DFT results

crystal & symmetry & system & experiment & theory & remark & result \\
\hline
Ba2Cu3LaO7 & Pmmm & under biaxial strain of +1.6% in the (001) plane & - & DFT-PBEsol & - & volume 14 Å³/atom \\
orthorhombic GeSe & - & - & smallest direct gap = 1.21 eV (orthorhombic layered, 300 K, photoreflectance) & GW (G0W0 from PBE) & - & computed direct band gap 1.176 eV \\
corundum-type O3Ti2 & - & - & - & GFN1-xTB (tight binding) & - & average DOS within approximately ±0.2 eV of the Fermi level 1.789 states/eV per atom \\
O6Pb2RuZr & Amm2 & - & - & SevenNet-l3i5 (machine-learned potential) & - & volume 14 Å³/atom \\
zinc-blende GaN & F-43m & -1.2% biaxial strain in the (001) plane & - & GFN1-xTB (tight binding) & - & strain energy Es 1.758 meV per atom; mean in-plane stress σ∥ (positive = tensile) -1.831 GPa \\
Al2AsP & R3m & under biaxial strain of +1% in the (0001) plane & - & HSE06@PBE & - & computed band gap 2.1 eV \\
MgO2Pb & P4mm & - & - & DFT-PBEsol & - & directionally averaged hole effective mass (harmonic mean) 1.429 m₀ \\
AlP & R-3m & - & AlP (F-43m): bulk modulus = 95 GPa & DFT-PBE & - & compression modulus 74 GPa \\
S2Zr & - & nanosheet, -1.5% uniaxial strain along the shortest lattice vector & - & WC & - & lowest zone-centre optic mode frequency (negative when imaginary) 153.3 1/cm \\
Hg2SSe & P-4m2 & uniaxial strain ε = +1% along [001] & - & DFT (r2SCAN) & without LO-TO splitting & highest-frequency Γ mode without LO–TO splitting 224 1/cm \\
FPRb4 & P-6m2 & - & - & PET-MAD-S 1.6 (machine-learned potential) & - & lowest zone-centre optic mode frequency (negative when imaginary) -92.95 1/cm \\
O2V & I4/mmm & uniaxial strain ε = +1% along [001] & - & DFT-PBEsol & - & average DOS within approximately ±0.4 eV of the Fermi level 0.479 states/eV per atom; DOS spin polarization near EF 53.36 %; largest atomic spin magnetic moment 0.712 μB; strain energy Es 0.311 meV per atom; uniaxial tensile stress (negative in compression) 0.490 GPa \\
HfTiN & Cmmm & -2% biaxial strain in the (010) plane & - & DFT-PBE & - & volume 14 Å³/atom \\
γ-InSe & R3m & - & - & SevenNet-0+D3(BJ) (machine-learned potential) & - & elastic tensor component C44 2.86 GPa \\
CuGeO2 & Cmc2_1 & under biaxial strain of -1% in the (001) plane & - & DFT-PBE & - & volume 12 Å³/atom \\
VNCl & Cmmm & at 6 GPa & - & PET-OMat-S (machine-learned potential) & - & volume 13 Å³/atom \\
PSi & - & nanosheet & - & DFT-PBEsol & - & computed band gap 1.8 eV \\
S3Se3Sn2Ti & P3m1 & - & - & DFT (r2SCAN) & doubtful: it includes the strain energy of another functional's geometry & formation energy from the elements -0.7 eV per atom \\
Zr2VW3 & Cmmm & - & - & SevenNet-0 (machine-learned potential) & - & compression modulus 209 GPa \\
Ag3Co & P-6m2 & under biaxial strain of -1% in the (0001) plane & - & MACE-MPA-0 (machine-learned potential) & - & volume 16 Å³/atom \\
CoPt2Cu & I-4m2 & - & - & EAM (force field) & - & modulus of rigidity (Hill average) 58.61 GPa; E_VRH 161.5 GPa; elastic tensor component C11 265.7 GPa; elastic tensor component C12 197.0 GPa; elastic tensor component C13 199.0 GPa; elastic tensor component C33 257.8 GPa \\
1T-Se2V & - & in the PtSe2 lattice & - & PBE+D3(BJ) & doubtful & ħω_p,c 2.575 eV \\
As2Ga8P3Sb3 & Pm & under biaxial strain of +1.2% in the (100) plane & - & DFT-PBE & - & strain energy Es 2.643 meV per atom; mean in-plane stress σ∥ (positive = tensile) 1.511 GPa \\
GeSb4SnTe8 & - & nanosheet, -1% uniaxial strain along the shortest lattice vector & - & rev-vdW-DF2 & - & computed direct band gap 0.786 eV \\